HfSnO4 (P4/mmm, #123) (at 12 GPa) was studied in LDA, where its V/N equals 10.2 Å^3/atom. ScInSe3 (Cm, #8) was studied in GGA-PBE, where its ρ equals 5.004 g/cm3, its ⟨d_NN⟩ equals 2.650 angstrom, its a-axis lattice constant equals 13.96 angstrom, its unit-cell edge length b equals 3.963 angstrom, its c-axis lattice parameter equals 9.993 angstrom and its β (conventional cell) equals 107.7 deg. Cd2PF (R-3m, #166) (at 10 GPa) was studied in GGA-PBEsol (remark: doubtful), where its DOS near E_F (about ±0.2 eV) equals 0.031 states/eV per atom. Within GGA-PBE, Fe5Pd5B2 (F-43m, #216) is found to have a largest local magnetic moment (spin contribution) of 2.820 μ_B. Within GGA-PBEsol, half-Heusler NiMnSb (F-43m) (at 5 GPa) is found to have an a-axis lattice constant of 5.750 angstrom, a ρ of 8.223 g/cm3, a ⟨d_NN⟩ of 2.490 angstrom, a smallest first-neighbour distance of manganese of 2.490 angstrom, a longest center-to-vertex distance in the Mn coordination polyhedron of 2.490 angstrom and a ΔV/V of -3.524 %. Experimentally, NiMnSb (C1_b half-Heusler, F-43m) at ambient pressure has a density of 7530 kg/m³. Experimentally, NiMnSb (C1b half-Heusler, F-43m) at ambient pressure has a = 5.903 Å. Within EAM (force field), Fe3Co2Pd2 (R3m, #160) (-2.4% uniaxial deformation along [0001]) is found to have a strain energy E_s of 4.990 meV atom⁻¹ and a uniaxial stress (tension positive) of -5.311 GPa. Y2Sc2InN5 (C2/m) was studied in r²SCAN, where its V/N equals 13.0 Å^3/atom. GeSc2Se2Te2 (Pmm2, #25) was studied in GGA-PBE (remark: doubtful: the gap is so narrow that the bands may be crossed or inverted), where its calculated E_gap equals 0.10 eV. Ga2SbCl (P-6m2) was studied in rev-vdW-DF2, where its ρ equals 4.335 g/cm3, its ⟨d_NN⟩ equals 2.619 angstrom, its a-axis lattice constant equals 3.657 angstrom, its c-axis lattice parameter equals 19.62 angstrom and its average distance from the Ga site to its first coordination shell equals 3.119 angstrom. AlBN2 (P-6m2, #187) was studied in HSE06, where its calculated E_gap equals 3.78 eV. BaCoOSe (Cmcm, #63) was studied in SevenNet-l3i5 (machine-learned potential), where its V/N equals 21.5 Å^3/atom. Within optB88-vdW, rock-salt LiBr (Fm-3m, #225) is found to have a V/N of 20.6 Å^3/atom. Experiment gives it a volume of 20.81 Å³/atom (diffraction).